Calculated properties

At the r²SCAN level, Sn₃Si₄Ge₇ [R3m, No. 160] (R3m ordering, 14% unlike pairs) shows a volume of 24 Å³ per atom.

According to PET-OMAD-S (machine-learned potential), intermetallic IrRu₅ [Cmmm, No. 65] (-1% biaxial strain parallel to (001)) has a volume of 13 Å³ per atom.

At the SevenNet-l3i5 (machine-learned potential) level, Cu₃TeS₃F [R3m, No. 160] shows a volume of 19 Å³ per atom.

According to PET-OMAD-S (machine-learned potential), Cd₃Hg₂S₃Te₂ [I-4m2, No. 119] has a volume of 28 Å³ per atom.

According to EAM (force field), intermetallic CoPt₄Ni₃ [I4/mmm, No. 139] (under 1.5 GPa) has a volume of 13 Å³ per atom.

According to EAM (force field), intermetallic NiCu₁₀Al₃ [P3m1, No. 156] (under 4 GPa) has a volume of 12 Å³ per atom.

According to TPSS, B2 strontium telluride has a volume of 34 Å³ per atom.

At the r²SCAN level, zinc-blende BP [F-43m] shows a volume of 12 Å³ per atom. Experiment gives BP (F-43m) a volume of 11.77 Å³/atom (diffraction).

At the OFR2 level, intermetallic Li₈Sn [I4/mmm, No. 139] (remark: doubtful: the cell isn't fully relaxed) shows a volume of 18 Å³ per atom.

According to GGA-PBEsol, intermetallic Cd₄MnPd₅ [P4/mmm, No. 123] (AFM, alternating (100) planes) has a volume of 16 Å³ per atom.

According to r²SCAN, Ti₄Ru₂Fe₄Ir₂Zn₃Ga [Fmm2, No. 42] (remark: doubtful) has a volume of 14 Å³ per atom.

At the rVV10 level, C7H5Br2NO2 [P-1] (-1.5% uniaxial strain along [001]) shows a volume of 12 Å³ per atom. In the lab, unstrained C7H5Br2NO2 (P-1) shows a volume of 12.35 Å³/atom (293 K, diffraction).

According to GFN1-xTB (tight binding), Al₅InP₂As₄ [P3m1, No. 156] (ε_[1-100] = -1%, uniaxial) has a volume of 22 Å³ per atom.

According to GFN1-xTB (tight binding), titanium vanadium nitride (TiVN₂) [R-3m, No. 166] (ε_[11-20] = -1.2%, uniaxial) has a volume of 8 Å³ per atom.

According to rVV10, C₂H₄O₂SSe [Pc, No. 7] (ε_[010] = -2%, uniaxial) has a volume of 11 Å³ per atom. As measured, unstrained C2H4O2SSe (Pc) has a volume of 11.87 Å³/atom (173 K, diffraction).

At the vdW-DF-cx level, WRh3 [I4/mmm] shows a volume of 14 Å³ per atom. In experiments on WRh3 (P63/mmc), the volume is 14.00 Å³/atom (diffraction).

According to PET-OMat-S (machine-learned potential), HfFeCo4 [F-43m] has a volume of 13 Å³ per atom.

At the rev-vdW-DF2 level, AuO₂F [C222₁, No. 20] shows a volume of 14 Å³ per atom.

At the r²SCAN level, aluminum indium antimonide (AlIn₅Sb₆) [P31m, No. 157] shows a volume of 34 Å³ per atom.

According to GGA-PBEsol, Zr₃PtNiAgAl₃ [P-6, No. 174] has a volume of 17 Å³ per atom.

At the GGA-PBEsol level, RuFeNi4 [Pmmm] shows a volume of 11 Å³ per atom.

At the r²SCAN level, ordered TiGe₀.₄Si₀.₆ [P2/m, No. 10] (under 3 GPa) shows a volume of 15 Å³ per atom.

At the EAM (force field) level, intermetallic Pt₅Ni₄Ag [P4/mmm, No. 123] shows a volume of 13 Å³ per atom.

According to r²SCAN, NiIn4 [I4/mmm] has a volume of 22 Å³ per atom.